CuS (space group F$\bar{4}$3m)
functional: PBE
atomic volume: 17.9 Å³/atom
expt.: CuS (P63/mmc): volume = 17.01 Å³/atom (diffraction)

Sn$_{2}$CGe (space group Pmn2$_{1}$), at 1 GPa
functional: PBEsol
lattice parameter a: 3.866 angstrom
lattice parameter b: 7.969 angstrom
c-axis length: 5.480 angstrom
D$_{calc}$: 6.335 g/cc
mean nearest-neighbor separation: 2.291 angstrom
d$_{min}$(Ge–first shell): 2.566 angstrom

VN (space group P6$_{3}$mc), +1.5% biaxial strain in the (0001) plane
functional: PET-MAD-S 1.6 (machine-learned potential)
strain energy: 3.179 meV per atom
average in-plane stress (tensile positive): 3.187 GPa

HfZr2TiO8 (space group R3m)
functional: SevenNet-0 (machine-learned potential)
atomic volume: 10.8 Å³/atom

HfTi$_{5}$CN$_{5}$ (space group Cm), +1% uniaxial strain along [100]
functional: PBE
N(E) within ~0.4 eV of E$_{F}$: 0.367 states/eV per atom
strain energy: 1.385 meV per atom
tension-positive uniaxial stress: 4.566 GPa

HfSe$_{2}$ (space group Fm$\bar{3}$m)
functional: PBEsol
atomic volume: 22.6 Å³/atom

CaCdMg$_{2}$Se$_{4}$ (space group Cm), on the lattice of Mg2CdCaS4
functional: PW91
m$_{e}$*: 0.19 m_e

ordered Sn$_{0.125}$Ge$_{0.875}$ (space group P$\bar{4}$3m)
functional: r2SCAN
atomic volume: 24.3 Å³/atom

O3I, sheet
functional: PBEsol
EA: 6.22 eV

Nb2S5 (space group Pmmn)
functional: LDA
atomic volume: 24.5 Å³/atom

LiAgGa2Si2 (space group P-3m1)
functional: PBE
D$_{calc}$: 4.777 g/cc
mean nearest-neighbor separation: 2.595 angstrom
lattice parameter a: 4.166 angstrom
c-axis length: 7.180 angstrom
average nearest-neighbor distance at the 3-coordinate Ga site: 2.473 angstrom

Ge7C (space group P3m1)
functional: GFN1-xTB (tight binding)
min. optical phonon freq. at Γ (imag. as negative): 39.56 cm^-1